First-principles data

In experiments on SrAl2O4 (P21), a = 8.444, b = 8.822, c = 5.16 Å (298 K, powder diffraction, on the paper's own axes). Within r²SCANh, monoclinic strontium monoaluminate is found to have a lattice constant a of 5.153 Å, a unit-cell parameter b of 8.790 Å, a lattice parameter c of 8.429 Å and a crystallographic angle β of 93.51 deg.
Fe2BP3O12 in P63/m, No. 176 was studied in HSEsol, where its spin moment of iron equals 4.02 μ_B.
As measured, CuCrO2 (R-3m) has a smallest direct gap of 3.24 eV (powder, 295 K, diffuse reflectance). CuCrO2 in R-3m was studied in AM05, where its theoretical minimum direct energy gap equals 1.35 eV.
Measurements on LiGaTe2 (I-42d) find a = 6.338, c = 11.701 Å (chalcopyrite, 300 K, powder XRD). chalcopyrite lithium gallium ditelluride was studied in r²SCAN0, where its lattice constant a equals 6.354 Å and its lattice parameter c equals 11.743 Å.
HgSb4S8 in C2/c (on the r2SCAN+rVV10 structure) was studied in B3LYP (remark: it relaxed far from the starting structure), where its theoretical minimum direct energy gap equals 2.30 eV.
When Mg2SiO4 (Pnma) is measured, the shear modulus is 82 GPa (olivine, 300 K), the Young's modulus is 201 GPa (orthorhombic, polycrystal, 293 K) and the Poisson's ratio is 0.24 (forsterite). forsterite (dimagnesium silicate) was studied in revPBE, where its polycrystalline shear modulus G equals 68.9 GPa, its polycrystalline Young's modulus E equals 171 GPa, its isotropic Poisson's ratio equals 0.241, its elastic stiffness constant C11 equals 172 GPa, its elastic stiffness constant C12 equals 62.4 GPa and its elastic stiffness constant C13 equals 54.2 GPa.
Experiment gives TiCo (Pm-3m) a = 2.994 Å (cubic). B2 TiCo in Pm-3m was studied in r²SCAN0, where its lattice constant a equals 3.025 Å.
In the lab, SmFeO3 (Pnma) shows an optical gap of 2.06 eV. orthoferrite SmFeO3 in Pnma was studied in r²SCAN0 (remark: 4f levels left out), where its theoretical band gap Eg equals 5.10 eV.